Q: What does GGA-PBEsol give for the (11-20) surface of trigonal Ge3C (space group P3m1, No. 156) (film thickness 9.0 Å)?
A: The surface formation energy is 0.50 J m-2.

Q: What does r²SCAN+rVV10 give for a 2D sheet of orthorhombic ordered WS0.5Se1.5 (space group Pmn2_1, No. 31) (2-layer slab) (remark: doubtful)?
A: The EA is 4.17 eV.

Q: What does r2SCAN meta-GGA give for the (001) surface of α-PbO2-type SnO2 (space group Pbcn, No. 60) (film thickness 10.6 Å)?
A: The calculated bandgap is 0.90 eV.
In experiments on SnO2 (Pbcn), the band gap is 3.74 eV (film, optical transmission).

Q: What does PET-MAD-S 1.6 (machine-learned potential) give for the (11-20) surface of CuPt-ordered In2PAs (space group R3m) (6.3 Å film)?
A: The surface formation energy is 0.69 J m-2.

Task: estimate the GGA-PBEsol result for the (110) surface of orthorhombic SiO2 (space group C222_1, No. 20) (film thickness 8.8 Å).
Answer: ionization potential (IP) 7.04 eV
Experiment gives SiO2 (amorphous) an ionisation energy of 9.4 eV.

Q: What does r2SCAN meta-GGA give for a (100) film of TiIrSi2 (about 8 Å thick (on the ordered crystal's own axes), with Pt for the outermost Ir)?
A: The E_vac − EF is 4.47 eV.

Q: What does GGA-PBEsol give for the (010) surface of monoclinic BiInS3 (space group P2_1/m, No. 11) (film thickness 5.8 Å)?
A: The mean nearest-neighbour distance is 2.465 Å, the film thickness t from the outermost nuclear positions is 4.062 Å and the shortest nearest-neighbor distance is 2.340 Å.

Q: What does revTPSS give for the (010) surface of In2AlN3 (space group Imm2) (5.1 Å film)?
A: The ionization potential (IP) is 4.62 eV.